First-principles data

HfNbGe4 (F222)
functional: PET-MAD-S 1.6 (machine-learned potential)
remark: without LO-TO splitting
top zone-centre optical mode: 249 cm^-1

WS2, sheet, +3% biaxial strain in its plane
functional: r2SCAN
remark: without LO-TO splitting
top zone-centre optical mode: 420 cm^-1

trigonal InGaAlAs3 (P3m1)
functional: PET-MAD-S 1.6 (machine-learned potential)
remark: without LO-TO splitting
top zone-centre optical mode: 364 cm^-1

monoclinic GeSi2 (C2/m), (001) in-plane biaxial strain of +3%, no out-of-plane cell relaxation
functional: GFN1-xTB (tight binding)
remark: without LO-TO splitting
top zone-centre optical mode: 377 cm^-1

SnGeSi2O8 (Immm), +4.5% shear strain between [001] and [100]
functional: PBEsol
remark: without LO-TO splitting
top zone-centre optical mode: 880 cm^-1

CsCl-type YZn
functional: PBEsol
remark: without LO-TO splitting
top zone-centre optical mode: 148 cm^-1

tetragonal Ba2HgZnO4 (P4/mmm), -1% (001) biaxial strain
functional: PBE
remark: without LO-TO splitting
top zone-centre optical mode: 585 cm^-1

trigonal LaLuO3 (P3m1), (0001) in-plane biaxial strain of +1.6%, no out-of-plane cell relaxation
functional: PBEsol
remark: without LO-TO splitting
top zone-centre optical mode: 522 cm^-1

tetragonal Cu2WS4 (P-42m), +3% (001) biaxial strain
functional: PBE+D3(BJ)
remark: without LO-TO splitting
top zone-centre optical mode: 447 cm^-1

zinc-blende SiGe
functional: LDA
remark: without LO-TO splitting
top zone-centre optical mode: 412 cm^-1
experimental value: Si0.5Ge0.5 (diamond-type random alloy, Fd-3m): highest zone-centre phonon = 490 cm⁻¹ (film, 300 K, Raman scattering)

tetragonal Sr2TiMnO6 (P4/mmm)
functional: PET-OMat-S (machine-learned potential)
remark: not the ground state; without LO-TO splitting
top zone-centre optical mode: 657 cm^-1

tetragonal SnWO5 (I4mm)
functional: PBE
remark: without LO-TO splitting
top zone-centre optical mode: 991 cm^-1

ZrSe2 (P-3m1)
functional: MACE-MPA-0+D3(BJ) (machine-learned potential)
remark: without LO-TO splitting
top zone-centre optical mode: 228 cm^-1

NbTa3Si4 (Pmmm)
functional: PET-OMat-S (machine-learned potential)
remark: without LO-TO splitting
top zone-centre optical mode: 388 cm^-1

rock-salt BaS (Fm-3m)
functional: MACE-MPA-0 (machine-learned potential)
remark: without LO-TO splitting
top zone-centre optical mode: 139 cm^-1
experimental value: highest zone-centre phonon = 150 cm⁻¹ (infrared reflection TO mode)

wurtzite InN (P63mc), at 3 GPa
functional: PBE+D3
remark: without LO-TO splitting
top zone-centre optical mode: 559 cm^-1
experimental value: InN (F-43m): highest zone-centre phonon = 457 cm⁻¹ (film, Raman scattering)